tetragonal BaO2 (I4/mmm) | HSE06 | computed min. direct gap 3.82 eV
Ag2ZnSiO4 (Pc) | HSE06 | computed min. direct gap 2.34 eV
MgCd3S4 (P-43m) | HSE06 | computed min. direct gap 2.66 eV
triclinic Na$_{2}$Ni$_{3}$O$_{5}$ (P$\bar{1}$) | r²SCAN+U | computed min. direct gap 0.18 eV
monoclinic Tl$_{2}$Hg$_{3}$Se$_{4}$ (C2/c) | HSE06 | computed min. direct gap 1.95 eV | computed fundamental gap including spin–orbit effects 1.78 eV [observed: optical gap 1.57 eV (at an unstated temperature)]
tetragonal RbNbO$_{3}$ (rubidium niobate) (P4mm) | HSEsol | computed min. direct gap 4.14 eV | computed fundamental gap including spin–orbit effects 3.10 eV | density ρ 4.74 g/cc | formation energy with respect to competing phases 29 meV atom⁻¹
monoclinic LaY$_{3}$S$_{6}$ (P2$_{1}$/m) | HSE06 | computed min. direct gap 1.84 eV
LiTaTeO6 (R3) | HSE06 | computed min. direct gap 4.68 eV | computed fundamental gap including spin–orbit effects 4.35 eV